First-principles data

| crystal | symmetry | system | expt. | functional | remark | result |
|---|---|---|---|---|---|---|
| β-MoB2 | R-3m | - | MoB2 (hexagonal, P6/mmm): formation enthalpy = -96.2 kJ/mol (298 K) | MACE-MPA-0 (machine-learned potential) | - | formation energy -0.45 eV per atom |
| CoTe2 | Pa-3 | (110) surface, 4.4 Å film | - | r2SCAN | doubtful | work function 4.84 eV |
| In2TeSe | - | P substituting for Te in a sheet, 25% P | - | HSEsol | doubtful | electron affinity 5.29 eV |
| rock-salt SrS | Fm-3m | (110) surface, 12.7 Å film | - | SevenNet-0 (machine-learned potential) | - | surface energy 0.77 J/m² |
| rhombohedral SnSiGe2 | R3m | - | - | LAK | doubtful: it includes the strain energy of another functional's geometry | formation energy 0.12 eV per atom |
| 4H-SiC | - | boron atom occupying a silicon lattice site (B_Si) (site 2 of 2), substitution level 1/16 | - | PBE+D3 | doubtful: it includes the strain energy of another functional's geometry | substitution energy 2.42 eV |
| Ti2AlN MAX phase | - | - | - | RPBE | - | density of states within about 0.4 eV of the Fermi level 0.445 states/eV per atom |
| 3R-TaS2 | - | - | - | PBE+D3(BJ) | - | density of states within about 0.2 eV of the Fermi level 0.728 states/eV per atom; mean Fermi velocity 2.789 10⁵ m/s |
| trigonal HfZrS2Se2 | P3m1 | nitrogen atom occupying a sulfur lattice site (N_S) (next to 3 Hf), +1% biaxial strain in the (0001) plane, 1/8 doping | - | PBE+D3(BJ) | doubtful | net spin moment of the cell 0.195 μB; largest spin moment on one atom 0.030 μB |
| monoclinic GeSiO4 | P2_1 | neutral vacancy on the oxygen sublattice (V_O) (site 1 of 4), pure-element reservoirs, 24-atom supercell | - | PBEsol | doubtful | formation energy 5.07 eV |
| orthorhombic NbMo5 | Cmmm | (0 1 0) surface plane, 13.3 Å thick film | - | PBE | doubtful: it includes the strain energy of another functional's geometry | surface energy 2.91 J/m² |
| orthorhombic In2GaN3 | Cmc2_1 | (1 0 0) surface plane, 15.6 Å thick film | - | LDA | - | electron affinity 4.97 eV |
| monoclinic Sn2GeSe6 | C2/m | neutral antisite germanium on the selenium sublattice (Ge_Se) (next to 1 Ge and 2 Sn), 27 atoms per supercell | - | PBE+D3(BJ) | - | mean outward shift of the defect site's first shell of neighbours 0.230 Å; largest shift of a host atom 0.789 Å |
| BaSrTiPbO6 | Pmm2 | - | - | PBE | doubtful | elastic Debye temperature 371.5 K |
| MgHgO2 | P3m1 | (11-20) surface, 8.4 Å film | - | PBE | doubtful: it includes the strain energy of another functional's geometry | surface energy 0.79 J/m² |
| wurtzite GaN | P63mc | (10-10) surface, 11.2 Å film | - | PBE | - | mean distance to the nearest neighbour 1.911 Å; distance between the film's outermost nuclei 9.273 Å; shortest distance between two atoms 1.829 Å |
| rhombohedral InGaC3N6 | R3c | - | - | r2SCAN | - | mean electronic relative permittivity 4.020; long-wavelength refractive index (mean over directions) 2.005; birefringence (extraordinary less ordinary index) 0.625 |
| orthorhombic HfZrWN3 | Imm2 | - | - | PBE | - | volume 11.4 Å³ per atom |
| C40 CrSi2 | P6222 | (0001) surface, 4.2 Å film | - | LAK | - | magnetic moment 0.67 μB per atom |
| trigonal SnGe2SeTe2 | P3m1 | (11-20) surface plane, 6.2 Å thick film | - | LDA | - | calculated band gap 0.30 eV |
| TaCoSb | F-43m | (110) surface, 10.5 Å film | - | PBE | - | surface energy 0.98 J/m² |
| trigonal InAlNSb | P3m1 | neutral vacancy on the indium sublattice (V_In), pure-element reservoirs, 36-atom supercell | - | PBE | doubtful: it includes the strain energy of another functional's geometry | formation energy 0.88 eV |
| rhombohedral HfZrC2 | R-3m | (10-10) surface plane, 4.7 Å thick film | - | PBE | doubtful: it includes the strain energy of another functional's geometry | surface energy 3.96 J/m² |
| wurtzite GaP | P63mc | (10-10) surface, 13.5 Å film | GaP (P63mc): band gap = 2.19 eV (nanostructure, film, 10 K, photoluminescence excitation) | HSE06@PBE | - | calculated band gap 2.11 eV |